When La3Se4 [I-43d, #220] is calculated with DFT-r2SCAN, the lattice constant a is 9.106 Å. Experimentally, it has a = 9.048 Å (diffraction).

We ran DFT-r2SCAN on the point defect Co_Ni in NiBiTe [Pmn2_1, #31] (site fraction 1/8) and found that its density of states within about 0.4 eV of the Fermi level is 0.522 states/eV per atom.